1T-LiTiS2 in P-3m1, No. 164 | revTPSS | average volume per atom: 15.6 Å³ per atom; vs experimental value: volume 16.03 Å³/atom (diffraction)
WMo3S8 in Imm2, -1% uniaxial strain along [001] | r2SCAN+D3(BJ) | average volume per atom: 17.8 Å³ per atom
rhombohedral Cd2AlNbS6 in R3, No. 146 | MACE-MPA-0 (machine-learned potential) | average volume per atom: 21.2 Å³ per atom
monoclinic SnC in Cm, No. 8 | DFT (PBE) | average volume per atom: 18.5 Å³ per atom
Sn4SSeTe2 in Pmm2 | DFT (PBE) | average volume per atom: 29.9 Å³ per atom
monoclinic RuCoNiGe6 in C2, No. 5 | DFT (PBE) | average volume per atom: 16.2 Å³ per atom
hexagonal LiBeAs in P63/mmc, No. 194 | DFT (PBEsol) | average volume per atom: 14.9 Å³ per atom; vs experimental value: LiBeAs (P4/nmm): volume 14.57 Å³/atom (diffraction)
B2 CoFe, -3% biaxial strain in the (001) plane | MACE-MPA-0 (machine-learned potential) | average volume per atom: 11.4 Å³ per atom; vs experimental value: unstrained CoFe (Pm-3m): volume 11.66 Å³/atom (diffraction)
rhombohedral Li2CuMn3O8 in R3m, No. 160 | DFT (PBEsol) | average volume per atom: 9.5 Å³ per atom
27R-SiC, +2.4% uniaxial strain along [1-100] | DFT (PBEsol) | average volume per atom: 10.5 Å³ per atom; vs experimental value: unstrained SiC (27-layer polytype, R3m): volume 10.34 Å³/atom (diffraction)
trigonal ScGaAs2 in P3m1, No. 156, at 4 GPa | DFT (PBE) | average volume per atom: 24.9 Å³ per atom
monoclinic GaAlSb2 in Cm, No. 8 | DFT (PBE) | average volume per atom: 30.1 Å³ per atom
Ag2CuSn in Pm, -0.8% uniaxial strain along [010] | PET-MAD-S 1.6 (machine-learned potential) | average volume per atom: 17.3 Å³ per atom
cubic RbPbI3 in Pm-3m | DFT (r2SCAN) | average volume per atom: 50.8 Å³ per atom
MnCoPtPd in Pmmm | DFT (PBEsol) | average volume per atom: 13.2 Å³ per atom
Mo2GaC MAX phase in P63/mmc, -2.4% uniaxial strain along [1-100] | PET-OMat-S (machine-learned potential) | average volume per atom: 13.3 Å³ per atom